Calculated properties

crystal, space group, system, functional, remark, result, measured
zinc-blende AlAs, F-43m, at 0.5 GPa, revPBE, -, electron effective mass m* 0.32 m₀, AlAs (F-43m) at ambient pressure: electron mass = 0.71 m_e (low temperature)
hcp cadmium, P63/mmc, pressurized to 2 GPa, DFT (PBEsol), -, bulk modulus K 68 GPa, "Cd (hcp, P63/mmc) at ambient pressure: bulk modulus = 46.7 GPa"
rock-salt zirconium carbide, -, "[110] axis strained by +3%, remaining dimensions unchanged", MACE-MPA-0 (machine-learned potential), -, energy difference ΔE with respect to the unstrained lattice 17.51 meV/atom; axial stress under uniaxial loading (tensile positive) 13.33 GPa, -
VMoC, P3m1, -, DFT (PBEsol), -, "ρ_ab (phonon-limited, 300 K) 12.29 uOhm cm; e-ph resistivity at room temperature (I ∥ c) 9.257 uOhm cm; electron-phonon coupling strength λ 0.293; 300 K electron mean free path 8.971 nm", -
CaCN2 (calcium cyanamide), R-3m, -, DFT (PBEsol), without LO-TO splitting, top zone-centre optical mode 2085 cm^-1, "highest zone-centre phonon = 2031 cm⁻¹ (powder, IR absorption)"
AuZnAs, F-43m, -, DFT (PBEsol), without LO-TO splitting, top zone-centre optical mode 108 cm^-1, -
TiFe, Pm-3m, -, DFT (PBEsol), -, cell volume per atom 12.4 Å³/atom, volume = 13.18 Å³/atom (diffraction)
Cu3AlIn2O6, C2/m, -, DFT (PBEsol), -, bulk modulus K 149 GPa, -
HfBe, Cmmm, -, DFT (LDA), -, average DOS within approximately ±0.4 eV of the Fermi level 0.324 states/eV per atom, -
B2 HfRu, Pm-3m, -, WC, -, average DOS within approximately ±0.2 eV of the Fermi level 0.217 states/eV per atom; mean Fermi velocity ⟨v_F⟩ 6.512 10⁵ m/s, -
Ca2AsCl, R-3m, -, PBEsol+D3, -, cell volume per atom 25.0 Å³/atom, -
HfNbC2, P4/mmm, -, PET-OMAD-S (machine-learned potential), -, bulk modulus K 254 GPa, -
SrZnPF, P4/nmm, -, DFT (PBEsol), -, elastic constant C33 92.22 GPa; elastic constant C44 38.17 GPa; Poisson's ratio ν_H in the Hill approximation 0.257; polycrystalline P-wave velocity 4.943 km/s; shear sound speed (polycrystalline) 2.826 km/s; θ_D from elastic constants 358.6 K, -
wurtzite CdS, P63mc, at 2 GPa, hybrid DFT (HSE06), -, computed minimum direct band gap 2.074 eV, CdS (P63mc) at ambient pressure: band gap = 2.42 eV
TiCu2Al, P4mm, -, WC, -, cell volume per atom 13.5 Å³/atom, TiCu2Al (Fm-3m): volume = 13.66 Å³/atom (diffraction)
Al (aluminum), Fm-3m, -, DFT (PBE), -, ⟨ρλ⟩ (orientational average) 5.033 10⁻¹⁶ Ω m², "product of resistivity and mean free path = 7.6 10⁻¹⁶ Ω m² (single crystal, by Fuchs' model, residual resistivity against thickness)"